Computed values

[SOGGA] Ca2MgZnN [P4/mmm, tetragonal]: bulk modulus B0 = 57 GPa
[PET-OMAD-S (machine-learned potential)] Ge3Se2Te [P2/m]: bulk modulus B0 = 61 GPa
[SevenNet-l3i5 (machine-learned potential)] MnCu2 [P2_1/m, monoclinic] (remark: doubtful: it relaxed to a cell whose proportions differ from the given one's by over 8%): bulk modulus B0 = 96 GPa
[rVV10] NbS2 [P6_3/mmc, hexagonal], initial structure: P63/mmc: bulk modulus B0 = 51 GPa [expt.: NbS2 (3-layer polytype, R3m): bulk modulus = 57 GPa (powder X-ray diffraction in a diamond anvil cell to 14 GPa)]
[DFT (r2SCAN)] AgAu3Sn [C2/c]: bulk modulus B0 = 105 GPa
[PET-MAD-S 1.6 (machine-learned potential)] In2Al3As3Bi2 [Imm2, orthorhombic]: bulk modulus B0 = 54 GPa
[PET-OMat-S (machine-learned potential)] MnReB8 [P2/m], on the lattice of MnFeB8: bulk modulus B0 = 365 GPa
[SevenNet-0+D3(BJ) (machine-learned potential)] Rb2ReF6 [P-3m1, trigonal]: bulk modulus B0 = 26 GPa
[DFT-PBEsol] Fe5B2 [C2/c, monoclinic]: bulk modulus B0 = 229 GPa
[DFT-PBEsol] SrAu2Al2 [P4/nmm, tetragonal]: bulk modulus B0 = 83 GPa
[MACE-MPA-0 (machine-learned potential)] AuMnS2 [C2/c, monoclinic]: bulk modulus B0 = 29 GPa
[PET-OMat-S+D3(BJ) (machine-learned potential)] H5NCl2 [Imm2, orthorhombic]: bulk modulus B0 = 15 GPa
[PET-MAD-S 1.6+D3(BJ) (machine-learned potential)] TiSn3SSe7 [P3m1, trigonal]: bulk modulus B0 = 37 GPa
[DFT (r2SCAN)] Mn2In3 [P4/m, tetragonal] (remark: not the ground state): bulk modulus B0 = 56 GPa
[MACE-MPA-0 (machine-learned potential)] CuPd2In2 [P-3m1, trigonal]: bulk modulus B0 = 85 GPa
[hybrid DFT (HSE06)] CaLa2O4 [Fd-3m]: bulk modulus B0 = 97 GPa